crystal; symmetry; method; result; lab value
D03 Ta₃W; -; r²SCAN; "average linear thermal expansion coefficient at 300 K 6.0 ppm/°C; mean αL (300–1000 K) 6.4 ppm/°C; αL (full QHA, 300 K) 6.2 ppm/°C; electronic contribution to the CTE 0.1 ppm/°C; Gruneisen constant at 300 K 1.74; thermal pressure coefficient γV at 300 K 4.1 MPa/K"; -
B27 SiTi; -; r²SCAN; "average linear thermal expansion coefficient at 300 K 7.9 ppm/°C; mean αL (300–1000 K) 9.1 ppm/°C; αL (full QHA, 300 K) 8.2 ppm/°C; electronic contribution to the CTE 0.1 ppm/°C; Gruneisen constant at 300 K 1.51; thermal pressure coefficient γV at 300 K 3.6 MPa/K"; linear thermal expansion coefficient = 8.8 10⁻⁶/K (293 to 643 K)
zinc blende BeSe; -; r²SCAN; "average linear thermal expansion coefficient at 300 K 7.7 ppm/°C; mean αL (300–1000 K) 9.6 ppm/°C; αL (full QHA, 300 K) 7.9 ppm/°C; Gruneisen constant at 300 K 0.94; thermal pressure coefficient γV at 300 K 1.8 MPa/K; zero-point lattice expansion ΔV/V 0.91 % of volume"; -
tetragonal FeSi₂; -; r²SCAN; "average linear thermal expansion coefficient at 300 K 12.8 ppm/°C; αL (full QHA, 300 K) 15.0 ppm/°C; electronic contribution to the CTE 0.1 ppm/°C; Gruneisen constant at 300 K 2.51; thermal pressure coefficient γV at 300 K 7.1 MPa/K; zero-point lattice expansion ΔV/V 0.90 % of volume"; FeSi2 (Cmce): linear thermal expansion coefficient = 6.7 10⁻⁶/K (298 K)
Ho2Cu2In; P4/mbm; r²SCAN; "average linear thermal expansion coefficient at 300 K 13.4 ppm/°C; mean αL (300–1000 K) 13.9 ppm/°C; αL (full QHA, 300 K) 14.4 ppm/°C; electronic contribution to the CTE 0.2 ppm/°C; Gruneisen constant at 300 K 1.60; thermal pressure coefficient γV at 300 K 3.2 MPa/K"; -
orthorhombic NiSi₃Y; Cmmm; r²SCAN; "average linear thermal expansion coefficient at 300 K 9.3 ppm/°C; mean αL (300–1000 K) 10.2 ppm/°C; αL (full QHA, 300 K) 9.7 ppm/°C; Gruneisen constant at 300 K 1.54; thermal pressure coefficient γV at 300 K 3.4 MPa/K; zero-point lattice expansion ΔV/V 0.56 % of volume"; -
monoclinic BrH₃Li₄O₃; P2₁/m; r²SCAN; "average linear thermal expansion coefficient at 300 K 28.0 ppm/°C; Gruneisen constant at 300 K 0.71; thermal pressure coefficient γV at 300 K 1.6 MPa/K; zero-point lattice expansion ΔV/V 1.88 % of volume; volume V at T = 300 K 12.37 Å3/atom; mass density at 300 K 1.94 g/cm³"; "volume = 12.19 Å³/atom (diffraction); BrH3Li4O3 (phase not stated): density = 1.85 g/cm³ (solid close to peritectic temperature (289 C))"
BeGeSb2; I-42d; r2SCAN+rVV10; "average linear thermal expansion coefficient at 300 K 6.5 ppm/°C; mean αL (300–1000 K) 7.5 ppm/°C; αL (full QHA, 300 K) 6.6 ppm/°C; Gruneisen constant at 300 K 0.79; thermal pressure coefficient γV at 300 K 1.1 MPa/K; zero-point lattice expansion ΔV/V 0.56 % of volume"; -
hexagonal Sc₈Te; P-62m; r²SCAN; "average linear thermal expansion coefficient at 300 K 11.4 ppm/°C; mean αL (300–1000 K) 12.1 ppm/°C; αL (full QHA, 300 K) 12.0 ppm/°C; electronic contribution to the CTE 0.2 ppm/°C; Gruneisen constant at 300 K 1.24; thermal pressure coefficient γV at 300 K 2.0 MPa/K"; -
rhombohedral Bi₂Se₃; -; r2SCAN+rVV10; "average linear thermal expansion coefficient at 300 K 14.5 ppm/°C; mean αL (300–1000 K) 14.7 ppm/°C; Gruneisen constant at 300 K 0.94; thermal pressure coefficient γV at 300 K 1.3 MPa/K; zero-point lattice expansion ΔV/V 0.30 % of volume; volume V at T = 300 K 29.49 Å3/atom"; linear thermal expansion coefficient = 13.67 10⁻⁶/K (at 270 K, by x-ray diffraction, on a powder), Grüneisen parameter = 1.4, volume = 28.38 Å³/atom (diffraction)
orthorhombic ZnSiN2; Pna21; r²SCAN; "average linear thermal expansion coefficient at 300 K 4.2 ppm/°C; mean αL (300–1000 K) 5.8 ppm/°C; αL (full QHA, 300 K) 4.3 ppm/°C; Gruneisen constant at 300 K 1.04; thermal pressure coefficient γV at 300 K 2.7 MPa/K; zero-point lattice expansion ΔV/V 0.76 % of volume"; -
cubic Al₂OSc₆; Fm-3m; r²SCAN; "average linear thermal expansion coefficient at 300 K 11.0 ppm/°C; mean αL (300–1000 K) 12.0 ppm/°C; αL (full QHA, 300 K) 11.5 ppm/°C; electronic contribution to the CTE 0.1 ppm/°C; Gruneisen constant at 300 K 1.35; thermal pressure coefficient γV at 300 K 2.7 MPa/K"; -
monoclinic GeSiTi; C2/c; r²SCAN; "average linear thermal expansion coefficient at 300 K 11.2 ppm/°C; mean αL (300–1000 K) 12.1 ppm/°C; αL (full QHA, 300 K) 11.8 ppm/°C; electronic contribution to the CTE 0.1 ppm/°C; Gruneisen constant at 300 K 1.72; thermal pressure coefficient γV at 300 K 4.3 MPa/K"; -
orthorhombic CuGe₂P₃; Imm2; r²SCAN; "average linear thermal expansion coefficient at 300 K 7.1 ppm/°C; mean αL (300–1000 K) 8.0 ppm/°C; αL (full QHA, 300 K) 7.3 ppm/°C; Gruneisen constant at 300 K 0.98; thermal pressure coefficient γV at 300 K 1.8 MPa/K; zero-point lattice expansion ΔV/V 0.55 % of volume"; CuGe2P3 (E1, F-43m): linear thermal expansion coefficient = 8.21 10⁻⁶/K
CGaNb₂ MAX phase; P6₃/mmc; r²SCAN; "average linear thermal expansion coefficient at 300 K 6.9 ppm/°C; mean αL (300–1000 K) 7.7 ppm/°C; αL (full QHA, 300 K) 7.1 ppm/°C; electronic contribution to the CTE 0.1 ppm/°C; Gruneisen constant at 300 K 1.58; thermal pressure coefficient γV at 300 K 3.8 MPa/K"; -
epsilon-Ag2V4O11; C2/m; r²SCAN; "average linear thermal expansion coefficient at 300 K 17.7 ppm/°C; αL (full QHA, 300 K) 19.9 ppm/°C; Gruneisen constant at 300 K 1.50; thermal pressure coefficient γV at 300 K 3.9 MPa/K; zero-point lattice expansion ΔV/V 0.78 % of volume; volume V at T = 300 K 12.20 Å3/atom"; volume = 12.13 Å³/atom (diffraction)
hexagonal Ir₃Zr₅; P6₃/mcm; r²SCAN; "average linear thermal expansion coefficient at 300 K 10.7 ppm/°C; αL (full QHA, 300 K) 11.7 ppm/°C; electronic contribution to the CTE 0.2 ppm/°C; Gruneisen constant at 300 K 2.48; thermal pressure coefficient γV at 300 K 5.2 MPa/K; zero-point lattice expansion ΔV/V 0.28 % of volume"; -
MnO₃Si clinopyroxene; -; r2SCAN+U; "average linear thermal expansion coefficient at 300 K 9.0 ppm/°C; mean αL (300–1000 K) 10.1 ppm/°C; αL (full QHA, 300 K) 9.4 ppm/°C; Gruneisen constant at 300 K 0.74; thermal pressure coefficient γV at 300 K 1.8 MPa/K; zero-point lattice expansion ΔV/V 0.68 % of volume"; -
tr3-CaSi₂; -; r²SCAN; "average linear thermal expansion coefficient at 300 K 9.1 ppm/°C; mean αL (300–1000 K) 10.0 ppm/°C; αL (full QHA, 300 K) 9.4 ppm/°C; Gruneisen constant at 300 K 1.10; thermal pressure coefficient γV at 300 K 1.8 MPa/K; zero-point lattice expansion ΔV/V 0.58 % of volume"; -
cubic Cr₃Ga; Pm-3n; r²SCAN; "average linear thermal expansion coefficient at 300 K 14.3 ppm/°C; mean αL (300–1000 K) 15.0 ppm/°C; αL (full QHA, 300 K) 15.2 ppm/°C; Gruneisen constant at 300 K 1.42; thermal pressure coefficient γV at 300 K 3.9 MPa/K; zero-point lattice expansion ΔV/V 0.61 % of volume"; -
Co2FeGa; Fm-3m; r²SCAN; "average linear thermal expansion coefficient at 300 K 10.6 ppm/°C; mean αL (300–1000 K) 11.7 ppm/°C; αL (full QHA, 300 K) 11.2 ppm/°C; electronic contribution to the CTE 0.4 ppm/°C; Gruneisen constant at 300 K 1.83; thermal pressure coefficient γV at 300 K 6.1 MPa/K"; -
orthorhombic CaInRh; Pnma; r²SCAN; "average linear thermal expansion coefficient at 300 K 12.6 ppm/°C; mean αL (300–1000 K) 13.0 ppm/°C; αL (full QHA, 300 K) 13.5 ppm/°C; electronic contribution to the CTE 0.1 ppm/°C; Gruneisen constant at 300 K 1.53; thermal pressure coefficient γV at 300 K 2.8 MPa/K"; -
tetragonal BiF₅; I4/m; r2SCAN+rVV10; "average linear thermal expansion coefficient at 300 K 45.0 ppm/°C; Gruneisen constant at 300 K 1.08; thermal pressure coefficient γV at 300 K 2.7 MPa/K; zero-point lattice expansion ΔV/V 1.22 % of volume; volume V at T = 300 K 14.67 Å3/atom; mass density at 300 K 5.73 g/cm³"; volume = 15.26 Å³/atom (diffraction), density = 5.55 g/cm³ (298 K)
L12 AlCu₃; -; r²SCAN; "average linear thermal expansion coefficient at 300 K 14.6 ppm/°C; mean αL (300–1000 K) 15.4 ppm/°C; αL (full QHA, 300 K) 15.9 ppm/°C; Gruneisen constant at 300 K 2.02; thermal pressure coefficient γV at 300 K 6.5 MPa/K; zero-point lattice expansion ΔV/V 0.63 % of volume"; -
MAX-phase AlCCr₂; -; r²SCAN; "average linear thermal expansion coefficient at 300 K 9.4 ppm/°C; mean αL (300–1000 K) 11.1 ppm/°C; αL (full QHA, 300 K) 9.7 ppm/°C; electronic contribution to the CTE 0.1 ppm/°C; Gruneisen constant at 300 K 1.51; thermal pressure coefficient γV at 300 K 4.4 MPa/K"; linear thermal expansion coefficient = 12.8 10⁻⁶/K (211 MAX phase, polycrystal, dilatometry)
cubic Se₃TeZn₄; P-43m; r2SCAN+rVV10; "average linear thermal expansion coefficient at 300 K 7.8 ppm/°C; mean αL (300–1000 K) 8.2 ppm/°C; αL (full QHA, 300 K) 8.1 ppm/°C; Gruneisen constant at 300 K 0.88; thermal pressure coefficient γV at 300 K 1.5 MPa/K; zero-point lattice expansion ΔV/V 0.39 % of volume"; -
chalcopyrite AlCuS₂; -; r²SCAN; "average linear thermal expansion coefficient at 300 K 8.3 ppm/°C; mean αL (300–1000 K) 9.3 ppm/°C; αL (full QHA, 300 K) 8.6 ppm/°C; Gruneisen constant at 300 K 1.10; thermal pressure coefficient γV at 300 K 2.1 MPa/K; zero-point lattice expansion ΔV/V 0.61 % of volume"; -
pyrochlore Lu₂O₇Sn₂; -; r²SCAN; "average linear thermal expansion coefficient at 300 K 9.2 ppm/°C; mean αL (300–1000 K) 10.3 ppm/°C; αL (full QHA, 300 K) 9.8 ppm/°C; Gruneisen constant at 300 K 2.00; thermal pressure coefficient γV at 300 K 5.2 MPa/K; zero-point lattice expansion ΔV/V 0.64 % of volume"; linear thermal expansion coefficient = 8.97 10⁻⁶/K (powder, 298 to 1273 K, high-temperature X-ray diffraction)
8H-ZnS; P63mc; r²SCAN; "average linear thermal expansion coefficient at 300 K 7.1 ppm/°C; mean αL (300–1000 K) 8.0 ppm/°C; αL (full QHA, 300 K) 7.3 ppm/°C; Gruneisen constant at 300 K 0.86; thermal pressure coefficient γV at 300 K 1.6 MPa/K; zero-point lattice expansion ΔV/V 0.53 % of volume"; "ZnS (phase not stated): Grüneisen parameter = 0.63 (298 K); ZnS (sphalerite, F-43m): linear thermal expansion coefficient = 6.7 10⁻⁶/K (313 K)"
orthorhombic B₄V₃; Immm; r²SCAN; "average linear thermal expansion coefficient at 300 K 5.4 ppm/°C; mean αL (300–1000 K) 7.3 ppm/°C; αL (full QHA, 300 K) 5.5 ppm/°C; electronic contribution to the CTE 0.1 ppm/°C; Gruneisen constant at 300 K 1.44; thermal pressure coefficient γV at 300 K 4.5 MPa/K"; -
rhombohedral O₆ScY₃; R-3; r²SCAN; "average linear thermal expansion coefficient at 300 K 6.5 ppm/°C; mean αL (300–1000 K) 7.7 ppm/°C; αL (full QHA, 300 K) 6.6 ppm/°C; Gruneisen constant at 300 K 1.27; thermal pressure coefficient γV at 300 K 3.0 MPa/K; zero-point lattice expansion ΔV/V 0.64 % of volume"; -
B2 AlCo; -; r²SCAN; "average linear thermal expansion coefficient at 300 K 9.6 ppm/°C; mean αL (300–1000 K) 10.8 ppm/°C; αL (full QHA, 300 K) 10.1 ppm/°C; Gruneisen constant at 300 K 1.56; thermal pressure coefficient γV at 300 K 4.9 MPa/K; zero-point lattice expansion ΔV/V 0.69 % of volume"; -